Computed values

PBE+D3(BJ) predicts that neutral antisite S on the Se sublattice (S<sub>Se</sub>) (site 1 of 4) in Hf<sub>3</sub>TiS<sub>4</sub>Se<sub>4</sub> in P3m1 (48-atom supercell, elemental reference states) has a ΔE<sub>f</sub> of -0.6 eV.
r²SCAN predicts that CdInAlO<sub>4</sub> in Imma has a m<sub>e</sub>* of 0.26 m₀.
optB88-vdW gives InSe in R3m an E<sub>f</sub> of -0.5 eV per atom. Measurements on it find a formation enthalpy of -118 kJ/mol (at 298 K).
HSE06 predicts that TiO<sub>2</sub> in Pnma has a calculated bandgap energy of 4.7 eV. As measured, TiO2 (TiO2(B)) has a band gap of 3.0 eV (n-type).